Simulation summary

1. cubic ZrRuPdGa intermetallic (No. 216): r2SCAN calculated band gap 0.00 eV
2. cubic ordered Mo₃Sn₀.₅Ge₀.₅ (No. 200): rMS-RPBEl volume 15.8 Å³/atom
3. monoclinic MgSi (magnesium silicide) (No. 11): LDA density of states within about 0.2 eV of the Fermi level 0.244 states/eV per atom, mean Fermi velocity 6.810 10⁵ m/s
4. trigonal Lu₂O₂Te (No. 164), cell parameters taken from Lu₂O₂Se: HISS+SOC calculated smallest direct gap 1.461 eV
5. orthorhombic SnCSi₆ (No. 25): LDA+SOC density of states within about 0.4 eV of the Fermi level 0.125 states/eV per atom
6. tetragonal CdZnSSe (No. 115): PET-MAD-S 1.6 (machine-learned potential) formation energy -0.85 eV/atom
7. NiAs-type TiAs (P63/mmc), +3% shear strain between [11-20] and [1-100]: PBEsol density of states within about 0.2 eV of the Fermi level 0.791 states/eV per atom, mean Fermi velocity 3.012 10⁵ m/s, Drude plasma energy (mean over directions) 3.411 eV, resistivity times mean free path, ρλ (mean over directions) 13.25 10⁻¹⁶ Ω m², energy relative to the unstrained cell 2.560 meV/atom, shear stress 1.616 GPa
8. tetragonal Co₂HfSi₂ (cobalt hafnium silicide) (No. 139): HSE12s (remark: without LO-TO splitting) highest zone-center phonon frequency 534 cm-1
9. monoclinic In₅P₂As₂Sb (No. 8), +0.8% [100] uniaxial strain: HISS+SOC volume 28.0 Å³/atom
10. trigonal Ti₂S (titanium sulfide) (No. 164), cell parameters taken from Zr₂S: r2SCAN-L (remark: doubtful) mean Fermi velocity 1.857 10⁵ m/s
11. trigonal MgZn₅S₃Se₃ (No. 156): MACE-MPA-0 (machine-learned potential) (remark: without LO-TO splitting) highest zone-center phonon frequency 339 cm-1
12. cubic NbSi (niobium silicide) (No. 225): r2SCAN+rVV10 density of states within about 0.2 eV of the Fermi level 0.642 states/eV per atom, mean Fermi velocity 5.808 10⁵ m/s
13. In2Hf2O7 (C2/m), on the lattice of Sc2Hf2O7: mBJ calculated band gap 5.02 eV
14. ScZr4 (I4/m): HSE06 volume 23.5 Å³/atom
15. cubic FeZn intermetallic (No. 221): r2SCAN net magnetic moment 1.38 μB/atom
16. monoclinic NaO₂F₂ (No. 12): AM05 volume 14.2 Å³/atom
17. tetragonal LaTiGaGe₂ (lanthanum titanium gallium germanide) (No. 119): PET-OMat-S (machine-learned potential) elastic constant C44 32.80 GPa, Poisson's ratio (Hill average) 0.291, longitudinal speed of sound in a polycrystal 4.401 km/s, transverse speed of sound in a polycrystal 2.390 km/s, elastic Debye temperature 289.3 K
18. tetragonal EuTi₂Ir₂ intermetallic (No. 139), cell parameters taken from CaTi₂Ir₂: HSE12s calculated band gap 0.00 eV
19. rhombohedral ordered PbSe₀.₈Te₀.₂ (No. 160): PBEsol (remark: without LO-TO splitting) highest zone-center phonon frequency 164 cm-1
20. rhombohedral KMgZnBO₃Cl₂ (No. 146): PBEsol bulk modulus 31 GPa
21. rhombohedral InGeSb₂ (No. 166): HSE06 lowest optical phonon at the zone centre (negative if imaginary) 80.29 cm⁻¹
22. tetragonal barium triselenide (No. 113): PBEsol lowest optical phonon at the zone centre (negative if imaginary) 59.39 cm⁻¹
23. Ti6CSb (R-3): r2SCAN phonon-limited resistivity at 300 K 65.9 μΩ cm
24. Hg2Cd2S3Se (P3m1): PET-OMat-S (machine-learned potential) bulk modulus 49 GPa
25. rhombohedral Ba₃La₄S₉ (barium lanthanum sulfide) (No. 146): r2SCAN density 4.033 g/cm³, mean distance to the nearest neighbour 2.904 Å, lattice constant a 7.473 Å, lattice constant c 32.08 Å, mean distance from the S site to its first shell of neighbours 3.023 Å
26. L10 VPt, (100) in-plane biaxial strain of +1.5%: PBEsol density of states within about 0.2 eV of the Fermi level 0.718 states/eV per atom, mean Fermi velocity 4.492 10⁵ m/s, energy relative to the unstrained cell 11.47 meV/atom, mean in-plane stress, positive in tension 8.880 GPa
27. tetragonal Cd₂AgAlTe₄ (cadmium silver aluminum telluride) (No. 121): PBEsol elastic Debye temperature 175.0 K
28. monoclinic NiTi, +2.4% shear, axes [100] and [010]: HSE06 (remark: without LO-TO splitting) highest zone-center phonon frequency 260 cm-1
29. tetragonal SrZnAsF (No. 129), cell parameters taken from BaZnAsF: HSE06@PBE calculated smallest direct gap 1.350 eV
30. orthorhombic Cu₂CdSiS₂Se₂ (No. 42), pressure: 0.5 GPa: evGW0@r2SCAN calculated band gap 1.44 eV
31. MnTe (F-43m): optB88-vdW (remark: not the ground state; without LO-TO splitting) highest zone-center phonon frequency 178 cm-1; vs measured: MnTe (F-43m): highest zone-centre phonon 190 cm⁻¹ (film, 17 K, Raman scattering)
32. monoclinic V₆C₅ (No. 12): PBEsol elastic Debye temperature 886.5 K